tetragonal CdYCsN2 (P-4m2); PBEsol; arithmetic mean of the Voigt and Reuss shear moduli 16.23 GPa; polycrystalline Young's modulus (Hill) 43.34 GPa; C11 99.06 GPa; C12 54.37 GPa; C13 11.90 GPa; C33 65.06 GPa
tetragonal AlIn4P4Sb (I-4); MACE-MPA-0 (machine-learned potential); arithmetic mean of the Voigt and Reuss shear moduli 28.99 GPa; polycrystalline Young's modulus (Hill) 76.10 GPa; C11 101.5 GPa; C12 47.59 GPa; C13 55.35 GPa; C33 89.15 GPa
Cu7Ni5Al4 (P-43m); EAM (force field); arithmetic mean of the Voigt and Reuss shear moduli 28.69 GPa; polycrystalline Young's modulus (Hill) 78.96 GPa; ω_max(Γ) of the simulation cell 308.3 cm⁻¹; Cu3Al–Ni3Al mixing energy (Fm-3m endmembers as reference) 13.95 meV atom⁻¹
tetragonal V10B4PbSi (I422); PET-OMAD-S (machine-learned potential); arithmetic mean of the Voigt and Reuss shear moduli 133.9 GPa; polycrystalline Young's modulus (Hill) 326.9 GPa; ω_max(Γ) of the simulation cell 639.6 cm⁻¹; V5B2Si–V5B2Pb mixing energy (I4/mcm endmembers as reference) 23.95 meV atom⁻¹; isotropic Poisson ratio (VRH) 0.221; speed of sound (longitudinal, polycrystalline) 7.307 km/s
In7As2Sb5 (R3m); PET-OMat-S (machine-learned potential); arithmetic mean of the Voigt and Reuss shear moduli 17.40 GPa; polycrystalline Young's modulus (Hill) 45.38 GPa; C11 66.11 GPa; C12 27.72 GPa; C13 20.67 GPa; C33 76.56 GPa
beta-Ge3N4 (P63/m); PET-OMAD-S (machine-learned potential); arithmetic mean of the Voigt and Reuss shear moduli 79.08 GPa; polycrystalline Young's modulus (Hill) 207.5 GPa; C11 293.0 GPa; C12 152.3 GPa; C13 92.72 GPa; C33 396.2 GPa; vs expt.: Ge3N4 (Fd-3m): shear modulus = 188 GPa (laser ultrasonics)
LaGe2NbO8 (I-4m2); MACE-MPA-0 (machine-learned potential); arithmetic mean of the Voigt and Reuss shear moduli 53.69 GPa; polycrystalline Young's modulus (Hill) 144.5 GPa; C11 247.3 GPa; C12 53.23 GPa; C13 120.6 GPa; C33 393.4 GPa
rhombohedral In4Ga4As4BiSb3 (R3m); PET-OMat-S (machine-learned potential); arithmetic mean of the Voigt and Reuss shear moduli 25.26 GPa; polycrystalline Young's modulus (Hill) 63.64 GPa; C11 83.96 GPa; C12 29.35 GPa; C13 20.02 GPa; C33 90.74 GPa